DFT results

| Formula | Space group | System | lab value | Functional | Volume V from the PBE functional revised for solids (PBEsol) [Å³ per atom] | PBEsol formation enthalpy ΔH_f at 0 K [eV atom⁻¹] |
|---|---|---|---|---|---|---|
| rubidium auride (RbAu) | #221 | compare: elements | volume = 34.64 Å³/atom (diffraction) | DFT-PBEsol | 32.56 | -0.102 |